Calculated properties

RhRuTiZn (F-43m) by r2SCAN → density of states within about 0.2 eV of the Fermi energy 0.701 states/eV per atom, Fermi-surface average of v<sub>F</sub> 3.905 10⁵ m/s
(110) FePtTi<sub>2</sub> surface (P4/mmm), 8.1 Å thin film by mBEEF → density of states within about 0.2 eV of the Fermi energy 0.838 states/eV per atom
Ge<sub>3</sub>La<sub>4</sub>SiZn<sub>4</sub> (Imm2) by MGGAC → calculated energy band gap 0.00 eV
Ba<sub>3</sub>O<sub>7</sub>Ru<sub>2</sub> (I4/mmm) by PBEsol (remark: doubtful) → E<sub>f</sub> -2.03 eV atom⁻¹
(11-20) BaCu<sub>2</sub>Ni surface (R-3m), 6.2 Å thin film by HSE06 (remark: doubtful: it includes the strain energy of another functional's geometry) → surface energy per unit area 0.84 J/m²
AgPd<sub>12</sub>Sn<sub>3</sub> (P4/mmm), Pb substitutional on Sn (site 1 of 2), 1-in-6 replacement by r2SCAN+SOC → density of states within about 0.4 eV of the Fermi energy 0.638 states/eV per atom
(100) PtSSn surface (Pca2<sub>1</sub>), 6.1 Å thin film by MS0 → EA 4.63 eV
ClI<sub>2</sub>InPb (Cmcm), sheet, 3 layers thick by LDA → calculated smallest valence-to-conduction band gap at the same k-point 2.160 eV
CuS2 (R-3m), (11-20) surface, 12.7 Å film by SOGGA → work function 5.00 eV
(010) N<sub>2</sub>ScY surface (C2/m), 9.9 Å thin film by HSE03 → calculated energy band gap 1.45 eV
Ti3Fe2Pd (P4/mmm), (110) surface, 8.1 Å film by EAM (force field) → surface energy per unit area 1.68 J/m²
MnPZr (Pnma) by HSE06 → magnetization M 0.79 μB/atom [expt.: saturation moment per atom = 0.6 μB (orthorhombic TiNiSi-type, 2 K, magnetometry)]
InAl3P4 (P-4m2), neutral In vacancy, 64-atom cell by HSE06 → calculated largest gap near E<sub>F</sub> 0.930 eV, total magnetization of the cell 1 μ_B, maximum local spin moment 0.093 μ_B
TaRhNiZn (I-4m2), (100) surface, 7.7 Å film by HSE06 → work function 4.59 eV
CaMg<sub>3</sub>Sr<sub>2</sub> (P4/mmm) by PBEsol → V/N 33.6 Å3/atom
(010) Au<sub>2</sub>Ca<sub>2</sub>GaMg<sub>3</sub> surface (Cm), 10.9 Å thin film by PBEsol → surface energy per unit area 0.95 J/m²
AlLaO<sub>6</sub>Ru<sub>2</sub> (Pmn2<sub>1</sub>), Hf substitutional on La, 1-in-4 replacement by HSE06 → substitution energy E<sub>sub</sub> -1.18 eV
AuSe<sub>4</sub>Y<sub>5</sub> (I4/m), La substitutional on Y (next to 2 Au and 4 Se), 1-in-20 replacement by PBEsol → substitution energy E<sub>sub</sub> 0.00 eV
CuGe<sub>4</sub>La<sub>2</sub>Ni (C2), Si substitutional on Ge (site 2 of 4), 1-in-16 replacement by HSE06 → substitution energy E<sub>sub</sub> 0.08 eV
(100) GeIrMg surface (P4/nmm), 12.2 Å thin film by r2SCAN → density of states within about 0.2 eV of the Fermi energy 0.453 states/eV per atom
(100) F<sub>6</sub>MnNaRb<sub>2</sub> surface (I4/mmm), 5.9 Å thin film by r2SCAN+rVV10 → magnetization M 0.40 μB/atom
BiBr<sub>4</sub>Te<sub>2</sub> (P-1) by r2SCAN+rVV10 → calculated energy band gap 1.10 eV
AsN<sub>2</sub>U<sub>2</sub> (P-3m1) by LDA → density of states within about 0.4 eV of the Fermi energy 1.839 states/eV per atom, spin polarization near E<sub>F</sub> 41.76 %, maximum local spin moment 0.818 μ_B [expt.: ordered moment = 1.6 μB (for U, at 4 K, by neutron diffraction)]
(100) BaGeIr surface (P4/nmm), 4.2 Å thin film by LDA (remark: doubtful: it includes the strain energy of another functional's geometry) → surface energy per unit area 1.03 J/m²
ordered GaSe<sub>0.5</sub>S<sub>0.5</sub> (R3m), sheet, 3 layers thick by LDA (remark: doubtful) → ionisation energy 6.02 eV
C<sub>3</sub>GeSi<sub>4</sub> (Pm), neutral antisite Si on the Ge sublattice, 32-atom cell, chemical potentials of the pure elements by r2SCAN → formation energy E<sub>f</sub> -0.30 eV
NNi<sub>6</sub>Pd<sub>2</sub>, (111) film, around 8 Å in thickness, indices relative to the ordered structure's axes by HSEsol (remark: doubtful: this k-mesh is coarse for a metal) → work function 5.34 eV
La4Pd4Zn3Sn (Pm) by rev-vdW-DF2 → calculated energy band gap 0.00 eV
Ga2Al3Sb5 (I-4m2), (100) surface, 4.3 Å film by PET-MAD-S 1.6 (machine-learned potential) → surface energy per unit area 0.52 J/m²
Pt4GaSn (P4/mmm), Cd substituting for Ga, 1 in 4 by HSE03 → density of states within about 0.4 eV of the Fermi energy 0.300 states/eV per atom
(11-20) FeNi<sub>3</sub> surface (R-3m), 7.4 Å thin film by EAM (force field) → surface energy per unit area 1.97 J/m²
Cd3ZnS3Se (Cm), (010) surface, 6.1 Å film by HLE16 → EA 4.31 eV